Computed values

MoF3 (Pm-3m, cubic) by HSE06 → formation energy -2.55 eV/atom
CuLi2Sb (F-43m, cubic) by r²SCAN+rVV10 → formation energy -0.47 eV/atom
TaNaO3 (Cmcm, orthorhombic) by r²SCAN → formation energy -2.90 eV/atom; vs observed: TaNaO3 (orthorhombic perovskite, Pnma): formation enthalpy -1378 kJ/mol (powder, 298 K, oxide melt solution calorimetry with thermochemical cycle)
FeBaO2 (C2/c, monoclinic) by r²SCAN+U → formation energy -2.19 eV/atom
NbKSe2 (P63/mmc, hexagonal) by r²SCAN → formation energy -1.18 eV/atom
CuMnSb (F-43m, cubic) by r²SCAN → formation energy -0.13 eV/atom
Bi2Sr4O (I4/mmm, tetragonal) by r²SCAN → formation energy -1.71 eV/atom
Ni2MgLi2O5 (Cm, monoclinic) by r²SCAN+U → formation energy -1.79 eV/atom
Li2CN2 (I4/mmm, tetragonal) by HSE06 → formation energy -0.69 eV/atom
Os2KO6 (P-31m, trigonal) by r²SCAN → formation energy -1.27 eV/atom
Zn3Ca2BaSi3 (P-6m2, hexagonal) by r²SCAN → formation energy -0.47 eV/atom
Ag4V2O7 (R-3) by r²SCAN+rVV10 → formation energy -1.27 eV/atom
Sc2Rh3Sn3 (P63/mcm) by PBE → formation energy -0.65 eV/atom
Ca2NI (P63/mmc, hexagonal) by r²SCAN → formation energy -1.38 eV/atom
Cd3Cs2Se4 (Ibam, orthorhombic) by PBE → formation energy -0.89 eV/atom
GaCuS2 (Pna21, orthorhombic) by PBE → formation energy -0.58 eV/atom
MnHfSb2 (P-3m1, trigonal) by r²SCAN → formation energy -0.44 eV/atom
VCoLiSiO6 (C2, monoclinic) by r²SCAN+U → formation energy -2.39 eV/atom
Mn2Ta (P63/mmc, hexagonal) by r²SCAN → formation energy -0.10 eV/atom; vs observed: formation enthalpy -43 kJ/mol (give or take 0.026, by direct synthesis calorimetry)
MgPdPtCu (P4/nmm) by r²SCAN → formation energy -0.51 eV/atom
zircon-type TiSiO4 by r²SCAN+U → formation energy -3.09 eV/atom
Li4Ag2In (Cmmm) by PBEsol → formation energy -0.18 eV/atom
Cr3Fe9O16 (C2/m, monoclinic) by r²SCAN+U → formation energy -1.83 eV/atom
cubic ThBaO3 by r²SCAN → formation energy -3.53 eV/atom
Ru5Li3Si2 (I4/mmm, tetragonal) by r²SCAN → formation energy -0.14 eV/atom
AlBe2RbF8 (P-3, trigonal) by r²SCAN0 → formation energy -3.68 eV/atom
Th4Y4La3 (I4/mmm, tetragonal) by r²SCAN → formation energy 0.04 eV/atom
ordered MnSe0.25S0.75 (Imm2, orthorhombic) by r²SCAN → formation energy -1.04 eV/atom
MgV2O4 (P21/c) by r²SCAN+U → formation energy -2.58 eV/atom
Cu2Ti2ScSi3 (Cmcm, orthorhombic) by PBE → formation energy -0.59 eV/atom
Os3YB2 (P6/mmm, hexagonal) by r²SCAN → formation energy -0.37 eV/atom
RhMgLiCl6 (R3, rhombohedral) by r²SCAN → formation energy -1.58 eV/atom